Nd2CuO4 (I4/mmm): calculated and measured properties

Density
- lab: 7.3 g/cm³ (tetragonal)
- calculated, DFT (PBE): 7.568 g/cm³
- calculated, DFT-LDA: 8.014 g/cm³
- calculated, DFT (PBEsol): 7.751 g/cm³

Lattice constant a
- lab: 3.938 Å (20 K, diffraction)
- calculated, DFT (PBE): 3.768 Å
- calculated, DFT (PBEsol): 3.894 Å
- calculated, DFT-LDA: 3.855 Å

Volume
- lab: 13.53 Å³/atom (diffraction)
- lab: 13.45 Å³/atom (20 K, diffraction)
- lab: 13.57 Å³/atom (293 K, diffraction)
- calculated, DFT (PBE): 13.04 Å³/atom
- calculated, SevenNet-l3i5 (machine-learned potential): 13.91 Å³/atom
- calculated, DFT (r2SCAN): 13.17 Å³/atom
- calculated, MACE-MPA-0 (machine-learned potential): 13.95 Å³/atom
- calculated, SevenNet-0 (machine-learned potential): 13.92 Å³/atom
- calculated, DFT (PBEsol): 12.73 Å³/atom
- calculated, PET-OMat-S (machine-learned potential): 13.9 Å³/atom
- calculated, CHGNet 0.3.0 (machine-learned potential): 13.11 Å³/atom
- calculated, DFT-LDA: 12.31 Å³/atom